Computed values

Compound, Space group, System, Method, Remark, Result, experiment
YZr₂Ga₉, P4/mmm, -, LDA, doubtful, density of states within about 0.4 eV of the Fermi level 0.381 states/eV per atom, -
HfNi₄Si₂, P4₂/mnm, "neutral missing Ni atom, 28-atom cell", r²SCAN+rVV10, -, density of states within about 0.4 eV of the Fermi level 0.714 states/eV per atom, -
YZrAs, P4/nmm, -, r²SCAN+rVV10, -, density of states within about 0.4 eV of the Fermi level 0.722 states/eV per atom, -
Zr₄PN₂, Cmcm, "neutral missing P atom, 28-atom cell", HISS, -, density of states within about 0.4 eV of the Fermi level 0.351 states/eV per atom, -
MgLa₂Co₂, P4/mbm, "substitutional Rh impurity at the Co site, 1 in 12", optB88-vdW, -, density of states within about 0.4 eV of the Fermi level 1.261 states/eV per atom; spin polarisation near the Fermi level -35.40 %; net spin moment of the cell 5.212 μB; largest spin moment on one atom 0.792 μB, -
TiRh₅, Cmmm, "substitutional Mn impurity at the Ti site, 1 in 6", HISS, -, density of states within about 0.4 eV of the Fermi level 0.607 states/eV per atom; spin polarisation near the Fermi level 3.88 %; net spin moment of the cell 2.068 μB; largest spin moment on one atom 4.373 μB, -
SrInP, Pnma, -, SCAN+rVV10, -, density of states within about 0.4 eV of the Fermi level 0.176 states/eV per atom, -
Ni₃AgCu₂Al₈, Pm, -, HSE, -, density of states within about 0.4 eV of the Fermi level 0.289 states/eV per atom; energy of mixing from Ag2CuAl4 and Ni2CuAl4 in the R3m structure 17.16 meV/atom, -
La₂BiO₂, I4/mmm, "substitutional Ca impurity at the Bi site, 1 in 5", GGA-PBEsol, -, density of states within about 0.4 eV of the Fermi level 0.143 states/eV per atom, -
KHfS₂, R-3m, -, MS0, -, density of states within about 0.4 eV of the Fermi level 0.357 states/eV per atom, -
SrHf₁₄Si₉, C2/m, middle pair, HSE, -, density of states within about 0.4 eV of the Fermi level 0.399 states/eV per atom, -
MgNiSn₂, Cmmm, -, GGA-PBEsol, -, density of states within about 0.4 eV of the Fermi level 0.372 states/eV per atom, -
Y₅Sn₃, P6₃/mcm, "substitutional As impurity at the Sn site, 1 in 12", HSE12s, -, density of states within about 0.4 eV of the Fermi level 0.513 states/eV per atom, -
Sr3CaAl8, Cm, "neutral Sr vacancy (next to 12 Al, 3 Ca and 1 Sr), 36-atom cell", r²SCAN+SOC, -, density of states within about 0.4 eV of the Fermi level 0.469 states/eV per atom, -
BaPd2Ag4, I4/mmm, "neutral Pd vacancy, 28-atom cell", r²SCAN, -, density of states within about 0.4 eV of the Fermi level 0.299 states/eV per atom, -
RuNi₅Cu₂, Immm, -, LDA, -, density of states within about 0.4 eV of the Fermi level 1.596 states/eV per atom; spin polarisation near the Fermi level -1.84 %; largest spin moment on one atom 0.049 μB, -
Y₅Ir₃, P6₃/mcm, -, MS-B86bl, -, density of states within about 0.4 eV of the Fermi level 0.685 states/eV per atom, -
TiV₂NbO₈, Cmm2, "substitutional W impurity at the Nb site, 1 in 4", GGA-PBEsol, -, density of states within about 0.4 eV of the Fermi level 0.396 states/eV per atom; spin polarisation near the Fermi level 75.69 %; net spin moment of the cell 12.98 μB; largest spin moment on one atom 1.271 μB, -
TiV8Mo3, P3m1, "Mn substituting for V (site 1 of 4), 1 in 24", BEEF-vdW, -, density of states within about 0.4 eV of the Fermi level 0.849 states/eV per atom, -
Zr5Ru, P4/mmm, "neutral Zr vacancy (site 2 of 3), 24-atom cell", HSE, -, density of states within about 0.4 eV of the Fermi level 0.865 states/eV per atom, -
theta-MnN, I4/mmm, -, GGA-PBEsol, -, density of states within about 0.4 eV of the Fermi level 0.544 states/eV per atom; largest spin moment on one atom 2.760 μB, "MnN (theta-MnN, tetragonally distorted NaCl type, I4/mmm): ordered moment 3.3 μB (for Mn, 300 K, neutron powder diffraction)"
CaNiRuGe₂, I-4m2, "substitutional Mo impurity at the Ru site, 1 in 5", optB88-vdW, -, density of states within about 0.4 eV of the Fermi level 0.458 states/eV per atom, -
Ag₆ZnO₈, Fm-3m, -, GGA-PBEsol, -, density of states within about 0.4 eV of the Fermi level 0.458 states/eV per atom, -
Ta2RuCo2Ni3, Amm2, -, N12, -, density of states within about 0.4 eV of the Fermi level 0.861 states/eV per atom; largest spin moment on one atom 0.000 μB, -